First-principles data

Experiment gives TiBaSi3O9 (P-6c2) a bulk modulus of 117.9 GPa (benitoite, low-pressure hexagonal, single crystal, single-crystal X-ray diffraction compression).
Q: What does vdW-DF-cx give for TiBaSi$_3$O$_9$ (space group No. 188)?
A: The bulk elastic modulus is 115 GPa.

Q: What does DFT-LDA give for ZnEr$_2$BaO$_5$ (space group No. 62) (remark: of the electrons alone, at long wavelengths)?
A: The refr. index is 2.15 and the birefringence Δn is 0.0218.

Task: estimate the GGA-PBE result for BiSbTeSe$_2$ (space group No. 160) (remark: of the electrons alone, at long wavelengths).
Answer: refr. index 4.44 and birefringence Δn 1.58

Q: What does PBE0 give for SnGa$_4$Se$_7$ (space group No. 7)?
A: The ΔE$_f$ is -0.7 eV per atom.

Q: What does GGA-PBE give for NiWO4 (space group P2/c)?
A: The high-frequency dielectric constant is 8.30.

As measured, CuLa3O2S3 (Pnma) has a volume of 19.20 Å³/atom (diffraction).
Task: estimate the r2SCAN+D3 result for CuLa$_3$O$_2$S$_3$ (space group No. 62).
Answer: cell volume per atom 19 Å3/atom

Q: What does revTPSS give for anti-CdCl2-type diyttrium carbide?
A: The net magnetization is 0.1 μB/atom.

In the lab, SrBi2Nb2O9 (Cmc21) shows a band gap of 3.43 eV (orthorhombic).
Task: estimate the G₀W₀@r2SCAN result for ferroelectric strontium bismuth niobate (structure from r2SCAN relaxation).
Answer: theoretical direct gap E$_g$^dir 3.98 eV

When PbO2 (P42/mnm) is measured, the volume is 13.88 Å³/atom (diffraction).
Task: estimate the r2SCAN+D3 result for beta-PbO2 (space group P42/mnm).
Answer: cell volume per atom 14 Å3/atom

Task: estimate the vdW-DF2 result for CTGS (space group No. 150).
Answer: bulk elastic modulus 98 GPa

Q: What does optB88-vdW give for Heusler Ru2TiSn (space group Fm-3m)?
A: The ΔE$_f$ is -0.5 eV per atom.

Task: estimate the CAM-B3LYP result for CsBiGeS4 (space group P21/c) (on the r2SCAN+rVV10 structure).
Answer: theoretical direct gap E$_g$^dir 5.36 eV

In the lab, Sc2O3 (Ia-3) shows an optical gap of 5.65 eV (polycrystal, Tauc analysis of the UV absorption edge).
Task: estimate the HLE17 result for cubic Sc2O3 (space group Ia-3) (on the r2SCAN structure).
Answer: theoretical band gap 4.3 eV

In experiments on CdCu2SiS4 (Pmn21), the volume is 19.24 Å³/atom (diffraction).
Q: What does MS2 give for wurtzite-stannite CdCu$_2$SiS$_4$?
A: The cell volume per atom is 19 Å3/atom.

When LiCl (Fm-3m) is measured, the C44 is 24.6 GPa (NaCl structure, single crystal, 298 K, adiabatic, ultrasonic).
Task: estimate the rVV10 result for rock-salt lithium chloride.
Answer: elastic stiffness constant C$_{33}$ 61.2 GPa, elastic stiffness constant C$_{44}$ 26.1 GPa and elastic stiffness constant C$_{66}$ 26.1 GPa

Experimentally, Hg3Se2Br2 (C2/m) has a volume of 28.79 Å³/atom (diffraction).
Q: What does GGA-PBEsol give for Hg$_3$Se$_2$Br$_2$ (space group No. 12)?
A: The cell volume per atom is 29 Å3/atom.